## alpha-nickel(II) sulfide in #194
rev-vdW-DF2 results
local spin moment on Ni: 0.00 Bohr magnetons
experiment: ordered moment 1.7 μB (nickel arsenide structure, for Ni, low-temperature antiferromagnetic phase)

## orthorhombic Ruddlesden–Popper La4310 in #64
GGA-PBEsol results
local spin moment on Ni: 0.35 Bohr magnetons

## Ni2Mo3O8 in P63mc
HSE06+D3 results
remark: D3 may have made this false
local spin moment on Ni: 1.71 Bohr magnetons
experiment: ordered moment 1.47 μB (hexagonal, polar honeycomb M2Mo3O8 type, single crystal, for Ni, 2 K, single-crystal neutron diffraction)